Computed values

crystal & symmetry & theory & remark & result & observed \\
\hline
Ba2SrCu3O6 & C2/m & HSE & - & calculated lowest direct bandgap 3.06 eV; calculated density 5.99 g cm⁻³ & - \\
FeNa2O3 & P-1 & r²SCAN & - & calculated lowest direct bandgap 1.76 eV & - \\
demicheleite-(I) (BiIS) & - & HSE & - & calculated lowest direct bandgap 2.46 eV & smallest direct gap 1.63 eV (room-temperature photoluminescence peak) \\
BLiO2 & P21 & r²SCAN & - & calculated lowest direct bandgap 6.01 eV & BLiO2 (P21/c): optical gap 7.56 eV (vacuum-UV transmission cutoff) \\
AlGaLa2O6 & R-3 & HSE & - & calculated lowest direct bandgap 5.84 eV & - \\
Br6K2Pd & Fm-3m & HSE & - & calculated lowest direct bandgap 1.22 eV & - \\
α′-NaO5V2 & - & HSE & - & calculated lowest direct bandgap 1.18 eV & optical gap 0.9 eV (single crystal, 300 K, ellipsometry) \\
As2BaSr2 & I-42d & r²SCAN & - & calculated lowest direct bandgap 0.36 eV & - \\
CdHf2O6Sr & R3 & HSE & - & calculated lowest direct bandgap 5.39 eV & - \\
GeSSe & Pm & HSE & - & calculated lowest direct bandgap 1.30 eV & - \\
NbO6ScTe & P3 & HSE & - & calculated lowest direct bandgap 3.83 eV; calculated density 5.18 g cm⁻³; energy above the convex hull of competing phases 158 meV atom⁻¹ & - \\
CdMnSe2 & Pna21 & r2SCAN+rVV10 & - & calculated lowest direct bandgap 1.84 eV & - \\
ThCI3 & C2/m & r2SCAN+rVV10 & - & calculated lowest direct bandgap 1.53 eV & - \\
Cs2ThCl6 & Fm-3m & HSE & - & calculated lowest direct bandgap 6.39 eV & - \\
CdCsSmTe3 & Cmcm & GGA-PBE & 4f levels left out & calculated lowest direct bandgap 1.54 eV & - \\
InRh(BO3)2 & R-3 & HSE & - & calculated lowest direct bandgap 4.13 eV & - \\